DFT results

At the PBEsol level, cubic Ag3Cd (space group Pm-3m, #221) shows a V/N of 17.3 A^3/atom.

According to PET-OMAD-S (machine-learned potential), AuMgPt4 (space group Pm) has a V/N of 15.4 A^3/atom.

At the AM05 level, trigonal Zn6Se2STe3 (space group P31m, #157) shows a V/N of 25.4 A^3/atom.

At the PBE+D3 level, cubic BiRbK2 (space group Fm-3m, #225) shows a V/N of 41.3 A^3/atom.

At the rSCAN level, Mg2SeTe (space group Pmn21) shows a V/N of 29.7 A^3/atom.

At the PBE level, monoclinic ordered InAs0.25Sb0.5P0.25 (space group Pm, #6) shows a V/N of 32.2 A^3/atom.

At the PBEsol level, trigonal LuLaO3 (space group P3m1, #156) shows a V/N of 14.1 A^3/atom.

At the r²SCAN level, monoclinic ordered Sn0.25Ge0.5Si0.25O2 (space group C2, #5) shows a V/N of 15.1 A^3/atom.

At the MACE-MPA-0 (machine-learned potential) level, SnSiO4 (space group C2221) shows a V/N of 17.9 A^3/atom.

At the PBEsol level, TiVSi4 (space group Amm2) shows a V/N of 13.4 A^3/atom.

At the rigid-ion Morse (force field) level, rhombohedral Fe2O3 (space group R-3c, #167) shows a V/N of 9.5 A^3/atom. In the lab, it shows a volume of 10.04 Å³/atom (diffraction).

According to PBEsol, tetragonal ordered HgTe0.5S0.5 (space group P-4m2, #115) has a V/N of 29.9 A^3/atom.